Simulation summary

1. boron nitride in P-6m2: rev-vdW-DF2 (remark: without LO-TO splitting) top optical phonon 1348 cm⁻¹ [measured: BN (hexagonal, P63/mmc): highest zone-centre phonon 1370 cm⁻¹ (Lorentz oscillator parameters from literature infrared data)]
2. ZnSc2O4 spinel: rigid-ion Morse (force field) (remark: without LO-TO splitting) top optical phonon 742 cm⁻¹
3. GeSiO4 in F-43m: DFT-PBEsol (remark: without LO-TO splitting) top optical phonon 1142 cm⁻¹
4. InGaPSb in R3m: DFT-PBEsol (remark: without LO-TO splitting) top optical phonon 330 cm⁻¹
5. NaCl-type cesium bromide, under biaxial strain of -3% in the (001) plane: MACE-MPA-0 (machine-learned potential) (remark: without LO-TO splitting) top optical phonon 91 cm⁻¹ [measured: unstrained CsBr (Pm-3m): highest zone-centre phonon 76.39 cm⁻¹ (measured phonon dispersion)]
6. O3-sodium chromite in R-3m: DFT-PBEsol (remark: not the ground state; without LO-TO splitting) top optical phonon 550 cm⁻¹
7. Y2ScGaN4 in R-3m: DFT-PBEsol (remark: without LO-TO splitting) top optical phonon 598 cm⁻¹
8. Nb2O5 in Pmmn, +2% uniaxial strain along [001]: r2SCAN+rVV10 (remark: without LO-TO splitting) top optical phonon 982 cm⁻¹ [measured: unstrained Nb2O5 (H, P2/m): highest zone-centre phonon 995 cm⁻¹ (298 K)]
9. Sr2BN2Cl in R-3m: DFT-PBEsol (remark: without LO-TO splitting) top optical phonon 1736 cm⁻¹
10. WMoTe4, sheet: DFT (LDA) (remark: without LO-TO splitting) top optical phonon 292 cm⁻¹
11. Cd2AsBr in R3m: MACE-MPA-0 (machine-learned potential) (remark: without LO-TO splitting) top optical phonon 205 cm⁻¹
12. ordered Mg0.75Zn0.25O in Cmmm, -1.6% [010] uniaxial strain: PET-OMat-S (machine-learned potential) (remark: without LO-TO splitting) top optical phonon 555 cm⁻¹